DFT results

Crystal & Space group & System & measured & Theory & Remark & Workfunction [eV] \\
\hline
GeBiSbSe4 & - & Mg substituting for Sb in a sheet, 1 in 4 & - & HSE06 & - & 5.8 \\
(100)-oriented MgNi2P surface & Pnma & film 9.6 angstroms in thickness & - & PBE & - & 3.5 \\
(001)-oriented ReP3 surface & Pnma & film 12.9 angstroms in thickness & - & PBE & - & 4.8 \\
(010)-oriented platinum digermanide surface & Pnnm & film 15.5 angstroms in thickness & - & optB86b-vdW & - & 4.7 \\
(111)-oriented gold surface & Im-3m & film 8.6 angstroms in thickness & Au (Fm-3m): work function = 5.31 eV ((111) face) & PBE+D3(BJ) & - & 5.0 \\
(010)-oriented C54 titanium digermanide surface & - & film 13.0 angstroms in thickness & - & r2SCAN & - & 4.6 \\
antimony & - & (10-11) surface slab, approximately 11 Å thick, with In on the outermost Sb sites & - & PBE & doubtful: a label or description may not fit the structure that was computed & 3.6 \\
(110)-oriented Mn3Al surface & Fm-3m & film 4.0 angstroms in thickness & - & PBE & not the ground state; doubtful & 4.7 \\
(10-10)-oriented SiNb2N3 surface & P-3m1 & film 5.0 angstroms in thickness & - & PBE & - & 4.0 \\
(001)-oriented epsilon-iron monosilicide surface & - & film 6.6 angstroms in thickness & - & PBEsol & doubtful & 4.7 \\
(100)-oriented AgCuIn4 surface & I422 & film 6.8 angstroms in thickness & - & PBE+D3(BJ) & - & 4.1 \\
1T-titanium diselenide & - & 2D sheet, 2 monolayers & - & r2SCAN+D3(BJ) & - & 5.4 \\
(110)-oriented ZrTi2N2O surface & I4mm & film 4.4 angstroms in thickness & - & PBEsol & - & 2.6 \\
AlB2-type YB2 & P6/mmm & (11-20) surface, 9.8 Å film & - & PBE & - & 3.0 \\
(100)-oriented Nb2Mo3 surface & C2/m & film 13.0 angstroms in thickness & - & PBEsol & - & 4.1 \\
(100)-oriented WTaO4 surface & P-421m & film 5.0 angstroms in thickness & - & PBE & - & 5.0 \\
PdAl2 & - & (111) surface slab, with a thickness of about 14 Å & - & PBE & - & 4.2 \\
TiSnSe4 & P2/m & 2D sheet, 2 monolayers & - & LDA & - & 5.9 \\
(010)-oriented Ta2VCN2 surface & Amm2 & film 4.5 angstroms in thickness & - & LDA & - & 4.4 \\
(11-20)-oriented C2Si surface & P3m1 & film 7.4 angstroms in thickness & - & LDA & - & 5.1 \\
HfSeTe & P3m1 & sheet, 1 layer & - & PBE & - & 4.8 \\
(100)-oriented TiNiSi2 surface & Pmn21 & film 5.7 angstroms in thickness & - & LDA & - & 4.7 \\
(001)-oriented W2Ag surface & Fmmm & film 20.8 angstroms in thickness & - & r2SCAN+rVV10 & - & 5.9 \\
GeSb2Te4 & - & neutral Te vacancy (next to 6 Sb) in a sheet, 28-atom cell & - & PBEsol & doubtful & 4.4 \\